KEuPSe4 (space group P21/m) / GGA-PBEsol (remark: in its own antiferromagnetic order) / net magnetization: 0.0 μ_B/atom
calcite-type iron(III) borate (space group R-3c) / r2SCAN+D3 (remark: D3 may have made this false; in its own antiferromagnetic order) / net magnetization: 0.0 μ_B/atom
chromous fluoride (space group P2_1/c) / optB86b-vdW / net magnetization: 1.3 μ_B/atom
bcc vanadium metal / vdW-DF-cx / net magnetization: 0.0 μ_B/atom
C15 TaV2 / OFR2 / net magnetization: 0.0 μ_B/atom
MnPd (space group Pm-3m) / HSEsol (remark: in its own antiferromagnetic order) / net magnetization: 0.0 μ_B/atom
D8₈ Mn5Si3 / vdW-DF2 / net magnetization: 1.5 μ_B/atom
A15 niobium-three-tin / vdW-DF2 / net magnetization: 0.0 μ_B/atom
B19 TiPt (space group Pmma) / SCAN (remark: in its own antiferromagnetic order) / net magnetization: 0.0 μ_B/atom
ScNi2 (space group Fd-3m) / r2SCAN+D4 / net magnetization: 0.0 μ_B/atom
hcp Y (space group P63/mmc) / LDA / net magnetization: 0.0 μ_B/atom
Ba2NiWO6 (space group Fm-3m) / GGA-PBE (remark: in its own antiferromagnetic order) / net magnetization: 0.0 μ_B/atom
GaV4S8 (space group F-43m) / rev-vdW-DF2 / net magnetization: 0.1 μ_B/atom; vs observed: saturation moment per atom = 0.062 μB
dicerium trioxide (space group P-3m1) / r2SCAN+rVV10 (remark: in its own antiferromagnetic order) / net magnetization: 0.0 μ_B/atom
A15 V3Si (space group Pm-3n) / HSE06+D3 / net magnetization: 0.2 μ_B/atom
YbP (space group Fm-3m) / optB88-vdW / net magnetization: 0.0 μ_B/atom
AlB2-type manganese diboride / SCAN (remark: in its own antiferromagnetic order) / net magnetization: 0.0 μ_B/atom; vs observed: saturation moment per atom = 0.0833 μB (AlB2 type, bulk magnetic measurements)
Th3Si2 (space group P4/mbm) / optB88-vdW / net magnetization: 0.0 μ_B/atom
spinel mercury thiochromite / r2SCAN+rVV10 / net magnetization: 0.9 μ_B/atom; vs observed: saturation moment per atom = 0.757 μB (spinel, 4 K)
copper(II) metaarsenite (space group P4_2/mbc) / r2SCAN+D3 / net magnetization: 0.1 μ_B/atom; vs observed: net moment = 0.15 μB/atom (at 1.85 K, by SQUID magnetometry, on randomly oriented crystals)
hcp Dy (space group P63/mmc) / LDA (remark: 4f moments left out) / net magnetization: 0.0 μ_B/atom; vs observed: saturation moment per atom = 10 μB
hcp thulium (space group P6_3/mmc) / OFR2 (remark: 4f moments left out) / net magnetization: 0.0 μ_B/atom; vs observed: saturation moment per atom = 7.14 μB (extrapolated to 0 K)
tetragonal Mo5Si3 (space group I4/mcm) / rev-vdW-DF2 / net magnetization: 0.0 μ_B/atom
orthoferrosilite (iron(II) metasilicate) / HSEsol (remark: in its own antiferromagnetic order) / net magnetization: 0.0 μ_B/atom